When ordered Sn<sub>0.5</sub>Si<sub>0.5</sub>O<sub>2</sub>(010) [No. 65] (t<sub>film</sub> = 12.9 Å) is calculated with LAK, the conduction band minimum below the vacuum level is 5.41 eV.

We ran LDA on an atomically thin sheet of CuGaI<sub>4</sub> [No. 12] (1L) and found that its energy of cleavage is 0.22 J/m2.

When Nb<sub>2</sub>Cr<sub>2</sub>CN(110) [No. 99] (t<sub>film</sub> = 4.3 Å) is calculated with optB88-vdW (remark: doubtful: it includes the strain energy of another functional's geometry), the surface formation energy is 2.27 J/m2.

When B<sub>2</sub>NP(11-20) [No. 160] (t<sub>film</sub> = 7.3 Å) is calculated with PBE, the conduction band minimum below the vacuum level is 4.83 eV.

When a sheet of In2SeS [P3m1] (4 layers) is calculated with PBE+D3(BJ), the energy of cleavage is 0.30 J/m2.

We ran PBE on the (100) surface of orthorhombic TiNiSi [Pnma] (12.3 Å film) and found that its surface formation energy is 2.66 J/m2.

We ran HSE06 on neutral B<sub>S</sub> (site 1 of 3) in K<sub>3</sub>Na<sub>3</sub>B<sub>2</sub>S<sub>6</sub> [No. 2] (cell size N<sub>atoms</sub> = 28) and found that its theoretical occupied-unoccupied gap is 1.653 eV, its net magnetic moment of the simulation cell (spin only) is 1 μB and its largest single-site spin moment (m<sub>max</sub>) is 0.196 μB.

We ran r2SCAN on Mg3ZnIn2 [P-62m] (remark: doubtful) and found that its density of states within about 0.4 eV of the Fermi energy is 0.394 states/eV per atom.

We ran PBEsol on caesium cadmium bromide(10-10) [No. 194] (t<sub>film</sub> = 13.2 Å) and found that its surface formation energy is 0.08 J/m2.

We ran PBE on Ge<sub>In</sub> (site 1 of 2) in InGaAlN<sub>3</sub> [No. 8] (1 out of 6) and found that its ΔE<sub>sub</sub> is 0.33 eV.

When HfTiSi2 [Pmn21] is calculated with PBE, the density of states within about 0.4 eV of the Fermi energy is 0.346 states/eV per atom.

When Ti2FeCo2Ga [Cmcm] is calculated with PBEsol (remark: doubtful: it includes the strain energy of another functional's geometry), the enthalpy of formation is -0.39 eV per atom.

We ran PBEsol on zinc germanium nitride [No. 160] and found that its cell length a is 3.181 Å, its lattice parameter c is 15.75 Å, its crystallographic density D<sub>x</sub> is 5.994 g/cm^3, its mean NN distance is 1.872 Å and its shortest nearest-neighbor distance is 1.781 Å.

When neutral As<sub>In</sub> in ordered InSb<sub>0.25</sub>As<sub>0.75</sub> [No. 215] (cell size N<sub>atoms</sub> = 32) is calculated with PBEsol, the average nearest-neighbor outward relaxation at the defect site is -0.039 Å and the greatest distance moved by any host atom is 0.178 Å.

We ran PBEsol on B<sub>Si</sub> (site 3 of 3) in open-framework silicon (Si24) (1 out of 36) and found that its cell length a is 3.741 Å, its cell length b is 10.64 Å, its lattice parameter c is 12.65 Å, its ⟨d<sub>NN</sub>⟩ (dopant site, 4-fold coordination) is 2.050 Å and its change in cell volume per atom is -2.686 %.

When titanium(IV) chloride [No. 13] is calculated with SevenNet-0+D3(BJ) (machine-learned potential), the mean atomic volume is 24.3 Å^3/atom. In experiments on TiCl4 (P21/c), the volume is 29.62 Å³/atom (150 K, diffraction).